First-principles data

N3Sc2Y (P-3m1), uniaxial strain ε = +0.8% along [1-100] | PBE | lattice constant a: 3.309 Å | lattice constant c: 8.040 Å | density: 4.834 g/cm³ | mean distance to the nearest neighbour: 2.310 Å | shortest distance from Y to its first shell of neighbours: 2.389 Å | longest distance from Y to its first shell of neighbours: 2.397 Å
HfN3TiZr (P3m1), (0001) plane strained biaxially by +1.5% | PBEsol | strain normal to the (0001) plane: -1.232 %
ordered CdS0.6Se0.4 (R3m), (0001) plane strained biaxially by -1% | r²SCAN | lowest optical phonon at the zone centre (negative if imaginary): 24.34 cm⁻¹
Rb2PbCuBr6 (Fm-3m) | r²SCAN (remark: doubtful) | density of states within about 0.2 eV of the Fermi level: 0.205 states/eV per atom
C2HfSi (R3m) | LDA (remark: doubtful) | hole mass (harmonic mean over directions): 1.248 m_e
ZrTiN2 (R-3m), +1.5% biaxial strain in the (0001) plane | PET-OMAD-S (machine-learned potential) | volume: 10.7 Å³ per atom
GaIn2PSb2 (Imm2) | PBE (remark: doubtful) | elastic Debye temperature: 230.0 K
3C-CSi | PBEsol | density: 3.225 g/cm³ | mean distance to the nearest neighbour: 1.886 Å | lattice constant a: 4.355 Å | mean distance from the C site to its 4 nearest neighbours: 1.886 Å [lab value: density = 3.2 g/cm³ (3C, 300 K), a = 4.348 Å (cubic)]
alpha-GeSe (Pnma), uniaxial strain ε = +0.75% along [001] | rev-vdW-DF2 | hole mass (harmonic mean over directions): 0.355 m_e
LiAlH4 (I41/a), +1% uniaxial strain along [001] | LAK | mean electron mass: 0.57 electron masses
Mg3Sb2 (Pn-3m) | PBE | theoretical band gap: 0.33 eV [lab value: Mg3Sb2 (hexagonal, P-3m1): band gap = 0.82 eV]
CaSn2CdO4 (Pm), at 3 GPa | LDA (remark: doubtful) | mean electron mass: 0.52 electron masses
ordered InSb0.25As0.75 (P-43m) | PBEsol (remark: doubtful) | lowest optical phonon at the zone centre (negative if imaginary): 44.59 cm⁻¹
GeSi11 (Cm) | PBEsol (remark: doubtful) | mean electron mass: 0.27 electron masses
Fe2O6PbZr (R3) | PBE (remark: doubtful) | hole mass (harmonic mean over directions): 1.870 m_e
4H-ZnS (P63mc), +2.4% biaxial strain in the (0001) plane | PBE | volume: 20.9 Å³ per atom [lab value: unstrained ZnS (4-layer polytype, P63mc): volume = 19.81 Å³/atom (diffraction)]
ordered Cd0.5Hg0.5Te (P-4m2) | PW91 | volume: 36.2 Å³ per atom
ordered Ga0.5Al0.5As (P-4m2) | PBEsol | bulk modulus: 71 GPa
Hg2MgSe2Te (Immm) | PET-MAD-S 1.6 (machine-learned potential) (remark: without LO-TO splitting) | top optical phonon: 188 cm⁻¹
GeSi3O8 (Pmmm), -1% uniaxial strain along [001] | PBE | mean electron mass: 0.42 electron masses
CuAu-ordered GaAs0.5P0.5, (001) plane strained biaxially by +2% | rSCAN | energy relative to the unstrained cell: 7.029 meV/atom | mean in-plane stress, positive in tension: 2.575 GPa
C2CuN2Se2 (P-1) | PBE+D3(BJ) | theoretical band gap: 0.00 eV
Bi2FeO6Sc (R3) | SevenNet-l3i5 (machine-learned potential) | lowest optical phonon at the zone centre (negative if imaginary): 79.27 cm⁻¹
ordered Sn0.2Si0.8C (P3m1) | GFN1-xTB (tight binding) | hole mass (harmonic mean over directions): 1.204 m_e | shear modulus (Hill average): 121.9 GPa | Young's modulus (Hill average): 303.7 GPa | elastic constant C11: 400.4 GPa | elastic constant C12: 125.6 GPa
BeAu2 (I4/mmm) | PBEsol | density: 15.96 g/cm³ | mean distance to the nearest neighbour: 2.495 Å | lattice constant a: 2.910 Å | lattice constant c: 9.900 Å | mean distance from the Be site to its 10 nearest neighbours: 2.578 Å
Cr2Se3 (R-3) | HSE06 | largest spin moment on one atom: 2.779 μB [lab value: ordered moment = 2.6 μB (for Cr, 6.5 K, quoted from the magnetic structure study of Adachi et al.)]
ordered NiGe0.5Si0.5 (Pmm2) | PBEsol | energy of formation: -0.39 eV per atom
AgCu4NiSn2 (Amm2), (100) plane strained biaxially by +1% | MACE-MPA-0 (machine-learned potential) | energy relative to the unstrained cell: 1.096 meV/atom | mean in-plane stress, positive in tension: 1.131 GPa
ordered W0.25Mo0.75N (P-3m1) | LDA | energy of formation: -0.78 eV per atom
ordered GeS0.25Se1.75 (C2), (010) plane strained biaxially by +1% | HSE06@PBE | theoretical band gap: 2.63 eV
O4SiZr (F-43m) | LDA | energy of formation: -3.18 eV per atom [lab value: O4SiZr (zircon, I41/amd): formation enthalpy = -3.5161 eV/atom (298 K, drop solution calorimetry)]
wurtzite AlSb (P63mc) | GW (G₀W₀@PBE) | theoretical smallest direct gap: 1.580 eV [lab value: AlSb (F-43m): smallest direct gap = 2.3 eV]